crystal  space group  observed  theory  result
Ga4La  I4/mmm, No. 139  -  r2SCAN+rVV10  volume 20.1 Å³/atom
NaAlGeSe4  I222  -  r2SCAN+rVV10  formation energy -0.83 eV/atom
antiperovskite Sr3SbN  -  band gap 1.15 eV (powder, diffuse reflectance)  r2SCAN+rVV10  theoretical band gap 0.51 eV
Al2ScO3N  R3m, No. 160  -  r²SCAN  volume 10.4 Å³/atom
OsRuO2Br4  C2/m, No. 12  -  r²SCAN  width of the clear window above the lowest plasmon 0.00 eV; width of the hyperbolic range of photon energy 2.91 eV; chroma C* 6; lightness L* 69; redness a* 4; yellowness b* 4
Tc4NdSi2  Cmmm, No. 65  -  r²SCAN  volume 16.8 Å³/atom
Ca4N2IBr  R-3m, No. 166  -  r2SCAN, of the electrons alone, at long wavelengths  refractive index 2.203; birefringence 0.024
Al2Mo3Nb3  R32, No. 155  -  r2SCAN+rVV10  formation energy -0.25 eV/atom
LiNbO3-type OsLiO3  -  -  HSE06  theoretical band gap 1.67 eV
ordered Nb3Sn0.25Ge0.75  Fm-3, No. 202  -  isotropic Eliashberg theory in r2SCAN  superconducting temperature by isotropic Eliashberg theory 22.9 K
Nb2ZnBa3O9  P-3m1, No. 164  -  r²SCAN  net magnetic moment 0.00 μB/atom
Sc2C3N6  R32, No. 155  -  r²SCAN  electronic permittivity 4.36; lowest optical vibration at Γ 64 cm⁻¹; highest vibration at Γ, with the longitudinal shift 2265 cm⁻¹
ZrNI  C2/c, No. 15  -  r2SCAN+rVV10  formation energy -1.66 eV/atom
Ca2H3I  P-3m1, No. 164  -  r²SCAN  electronic permittivity by r2SCAN 4.79
In2SCl3  R-3m, No. 166  -  HSE06  theoretical least direct gap 2.09 eV
Al2InKO4  P213, No. 198  -  r²SCAN  density 3.71 g/cm³; cohesive energy 5.22 eV/atom